Computed values

When Ti₃TaSe₈ (space group P3̄m1) (fixed Hf₃TaSe₈ cell) is calculated with r²SCAN+rVV10, the density of states within about 0.4 eV of the Fermi level is 0.459 states/eV per atom. We ran HSE06 on Ag2AsOF5 (space group Imm2) and found that its longest distance from F to its first shell of neighbours is 1.810 Å. We ran SevenNet-0 (machine-learned potential) on Ag₇Cd (space group Fm3̄m) and found that its volume is 18.4 Å³ per atom. When AlMo₃ (space group Fm3̄m) is calculated with PBEsol, the volume is 15.1 Å³ per atom. We ran PET-OMAD-S (machine-learned potential) on NbVO5 (space group Cc) (+2% uniaxial strain along [010]) and found that its energy relative to the unstrained cell is 1.937 meV/atom and its uniaxial stress, positive in tension is 2.738 GPa. We ran OFR2 on PdInF₆ (space group P2/c) and found that its density of states within about 0.4 eV of the Fermi level is 0.368 states/eV per atom. When Au₂InSn₄ (space group R3̄m) is calculated with WC (remark: doubtful), the density of states within about 0.2 eV of the Fermi level is 0.433 states/eV per atom. When SbPbF₇ (space group P1̄) (at 1 GPa) is calculated with r²SCAN+rVV10, the hole mass (harmonic mean over directions) is 2.949 m_e. We ran PBEsol on MnMoFe2As4 (space group Pm) and found that its magnetic moment is 0.54 μB per atom. We ran optPBE-vdW on FeCo2Ni9 (space group P4/mmm) (at 4 GPa) and found that its volume is 10.8 Å³ per atom. We ran r2SCAN on LuPo (space group Fm3̄m) and found that its volume is 30.0 Å³ per atom. Experimentally, LuPo (Fm-3m) has a volume of 29.20 Å³/atom (diffraction). When Ni2CuSn (space group Fm-3m) (+1.5% shear strain between [110] and [001]) is calculated with PET-OMat-S (machine-learned potential), the energy relative to the unstrained cell is 0.798 meV/atom and the shear stress is 1.287 GPa. When NpS (space group Fm-3m) (+2.4% biaxial strain in the (001) plane, other dimensions held) is calculated with PBEsol (remark: without LO-TO splitting), the highest zone-center phonon is 311 cm⁻¹. When Ta3Si (space group I-4) is calculated with HSE06, the volume is 16.8 Å³ per atom. We ran r²SCAN-L on SnH₃Br (space group Cmc2₁) (remark: doubtful: it includes the strain energy of another functional's geometry) and found that its formation energy is -0.09 eV per atom. We ran LDA on Cd₅Al₂ (space group C2/c) (remark: doubtful: it includes the strain energy of another functional's geometry) and found that its formation energy is 0.13 eV per atom. When ScV2 (space group P6/mmm) (+1% biaxial strain in the (0001) plane) is calculated with PBEsol, the volume is 16.1 Å³ per atom. We ran PBEsol+DMFT on Sc₂FeRuCo₄C₂ (space group I4/mmm) and found that its calculated band gap is 0.00 eV. We ran PET-OMAD-S (machine-learned potential) on In4AlPSb4 (space group Imm2) and found that its volume is 31.2 Å³ per atom. When Ag₂CoNiAl₄ (space group P4mm) is calculated with LAK, the magnetic moment is 0.10 μB per atom. We ran PBEsol on CaHfPb₂O₆ (space group F4̄3m) (remark: doubtful) and found that its hole mass (harmonic mean over directions) is 1.446 m_e. When KRhSe₂ (space group R3̄m) (uniaxial strain ε = +2% along [0001]) is calculated with DSH, the calculated smallest direct gap is 2.278 eV. We ran PBE0@PBE on KAsHf₂O₆ (space group Amm2) and found that its calculated smallest direct gap is 5.991 eV. When Pd₅Co₂Sn (space group I4/mmm) is calculated with PBEsol, the calculated band gap is 0.00 eV.